Calculations on Hg₄Te₂SeS (space group Cm) (lattice parameters set to In₄Te₂SeS values) with vdW-DF (remark: doubtful) yield a hole mass (harmonic mean over directions) of 0.533 m_e.
Calculations on ZnMg₂O₃ (space group C2/m) (-3% biaxial strain parallel to (010)) with GGA-PBEsol yield an electron effective mass of 0.30 m_e.
With HSE06@PBE, we obtain for a freestanding sheet of ZrHf₂S₄Se₂ a theoretical band gap of 1.85 eV.
With GGA-PBEsol, we obtain for Cu₁₀HfSr (space group P6/mmm) (-1.5% biaxial strain parallel to (101̄0)) an energy relative to the unstrained cell of 5.024 meV/atom.
With rVV10, we obtain for NbTaSe₃Te (space group P3m1) a density of states within about 0.2 eV of the Fermi level of 0.956 states/eV per atom.
Calculations on SiGe (space group P6₃/mmc) with GFN1-xTB (tight binding) yield a density of states within about 0.2 eV of the Fermi level of 0.487 states/eV per atom, a mean Fermi velocity of 6.343 10⁵ m/s and an energy relative to the Cc structure of 381.7 meV/atom.
With GGA-PBE, we obtain for MnIrBi₂O₆ (space group P4mm) a theoretical band gap of 0.00 eV.
With HSE06@PBE, we obtain for wurtzite aluminum phosphide a theoretical smallest direct gap of 3.154 eV. Experimentally, AlP (F-43m) has a smallest direct gap of 3.56 eV (300 K).
Calculations on α-Sn (space group Fd-3m) with GGA-PBEsol (remark: without LO-TO splitting) yield a highest zone-center phonon of 191 cm-1. In experiments on Sn (alpha-Sn, diamond structure, Fd-3m), the highest zone-centre phonon is 197 cm⁻¹ (film, Raman spectroscopy).
With MACE-MPA-0 (machine-learned potential), we obtain for Sc₂PN (space group P4/mmm) an elastic constant C44 of 68.34 GPa, a Poisson's ratio (Hill average) of 0.231, a longitudinal speed of sound in a polycrystal of 8.251 km/s, a transverse speed of sound in a polycrystal of 4.879 km/s and an elastic Debye temperature of 646.6 K.
With rigid-ion Morse (force field), we obtain for ZnMg₅O₆ (space group C2/m) (+2% biaxial strain parallel to (001)) a volume of 9.7 Å³/atom.
Calculations on cesium sodium yttrium chloride (space group P4/mmm) (P4/mmm-ordered, unlike-pair fraction 67%) with r²SCAN yield a volume of 31.1 Å³/atom. As measured, Cs2NaYCl6 (Fm-3m) has a volume of 30.97 Å³/atom (diffraction).
With PET-OMat-S (machine-learned potential), we obtain for manganese disulfide (space group Pnma) (+1.6% biaxial strain parallel to (001)) (remark: doubtful: it relaxed to a cell whose proportions differ from the given one's by over 8%) an energy relative to the unstrained cell of 3.612 meV/atom and a mean in-plane stress, positive in tension of 1.983 GPa.
With GGA-PBEsol, we obtain for SnSi₇C₈ (space group Pm) a lattice constant a of 5.441 Å, a lattice constant b of 3.137 Å, a lattice constant c of 10.29 Å, a density of 3.889 g/cm³, a mean distance to the nearest neighbour of 1.894 Å and a β of the conventional cell of 90.01 °.
With PET-OMat-S (machine-learned potential), we obtain for CuPtTi₂ (space group P4/mmm) a bulk modulus of 153 GPa.
Calculations on indium nitride with r2SCANh yield a theoretical smallest direct gap of 0.680 eV. In experiments on it, the band gap is 0.7 eV (300 K, direct).
With GGA-PBEsol, we obtain for NbTaLi₂O₆ (space group Fm3̄m) (pressure: 5 GPa) (remark: doubtful) an electron effective mass of 0.39 m_e.
Calculations on SnGe₉ (space group Imm2) ([100] axis strained uniaxially by +1.5%) with GGA-PBEsol yield a lattice constant a of 4.142 Å, a lattice constant b of 20.39 Å, a lattice constant c of 5.735 Å, a density of 5.295 g/cm³, a mean distance to the nearest neighbour of 2.479 Å and a shortest distance from Ge to its first shell of neighbours of 2.463 Å.
Calculations on WTaS₄ (space group P6̄m2) with rev-vdW-DF2 yield a formation energy of -1.08 eV/atom.
With HSE06@PBE, we obtain for hafnium silicate (space group Cmmm) (+2.4% (100) biaxial strain, out-of-plane dimension fixed) a theoretical band gap of 3.69 eV. As measured, unstrained HfSiO4 (amorphous) has a band gap of 6.0 eV.
With HSE06@PBE, we obtain for Pb₂SiGeN₄ (space group P3m1) (+2% biaxial strain parallel to (0001)) a theoretical band gap of 1.29 eV.
With GGA-PBE, we obtain for NbTa₂TiO₈ (space group Cmmm) (pressure: 4 GPa) a volume of 11.5 Å³/atom.
With PET-OMat-S (machine-learned potential), we obtain for YTaP2Cl2 (space group R-3m) a shear modulus (Hill average) of 16.36 GPa, a Young's modulus (Hill average) of 45.09 GPa, an elastic constant C11 of 93.31 GPa, an elastic constant C12 of 68.28 GPa, an elastic constant C13 of 48.64 GPa and an elastic constant C33 of 62.82 GPa.
With GGA-PBE, we obtain for MnCoPdNi (space group Pmmm) a density of states within about 0.2 eV of the Fermi level of 1.100 states/eV per atom, a mean Fermi velocity of 2.598 10⁵ m/s, a spin polarisation near the Fermi level of -31.90 % and a largest spin moment on one atom of 3.278 μB.